## rutile MgF2 (space group P42/mnm), +1.6% uniaxial strain along [110]
PBE results
hole mass (harmonic mean over directions): 3.115 m_e
energy relative to the unstrained cell: 1.235 meV/atom
uniaxial stress, positive in tension: 2.681 GPa

## Ag5CuSn6 (space group P-3m1), -1% equibiaxial strain in (0001)
PBE+D3(BJ) results
volume: 21.7 Å³/atom

## Al3FeO6 (space group Pc)
PBE+U results
volume: 9.2 Å³/atom

## CSi3 (space group P3m1)
PBEsol results
density: 2.761 g/cm³
mean distance to the nearest neighbour: 2.019 Å
lattice constant a: 3.365 Å
lattice constant c: 5.906 Å
mean distance from the C site to its 4 nearest neighbours: 1.989 Å

## O6RuSnSr2 (space group P4/mbm)
SevenNet-0 (machine-learned potential) results
highest zone-centre vibration of the computed cell: 712.1 cm⁻¹
energy relative to the I4/m order: -36.65 meV/atom

## AsGa2Sb (space group Ima2)
PBE results
calculated band gap: 0.00 eV
measured: GaAs0.5Sb0.5 (alloy, F-43m): band gap 0.81 eV

## N3NbTa2 (space group Pmm2), +1% axial strain in the [010] direction
PBEsol results
longest distance from Ta to its first shell of neighbours: 2.161 Å
mean transverse strain: -0.255 %

## CdHgSe2 (space group P3m1)
PBE results
energy of formation: -0.43 eV/atom

## rocksalt FK, +2.4% equibiaxial strain in (111)
PBE+D3(BJ) results
calculated smallest direct gap: 6.033 eV
measured: unstrained FK (Fm-3m): band gap 10.9 eV

## GePbSSe (space group Pm), -2.4% equibiaxial strain in (001)
rev-vdW-DF2 results
volume: 24.2 Å³/atom

## MoSeTe (space group Pmmn)
LDA results
hole mass (harmonic mean over directions): 1.478 m_e

## TaHf2NbSi4 (space group Pmmm)
PBE results
remark: doubtful: it includes the strain energy of another functional's geometry
energy of formation: -0.35 eV/atom

## Al9MnWZn (space group P-6m2)
SevenNet-0 (machine-learned potential) results
remark: without LO-TO splitting
top optical phonon: 358 cm-1

## CdMg3O8Zn4 (space group Pm), +1.2% equibiaxial strain in (001)
r2SCAN results
energy relative to the unstrained cell: 1.871 meV/atom
mean in-plane stress, positive in tension: 2.111 GPa

## Ce3In (space group Pm-3m)
LDA results
density of states within about 0.2 eV of the Fermi level: 3.482 states/eV per atom
mean Fermi velocity: 1.265 10⁵ m/s
spin polarisation near the Fermi level: 17.64 %
largest spin moment on one atom: 0.269 μB

## KScZr2O6 (space group Amm2)
SCAN results
mean electron mass: 1.63 m_e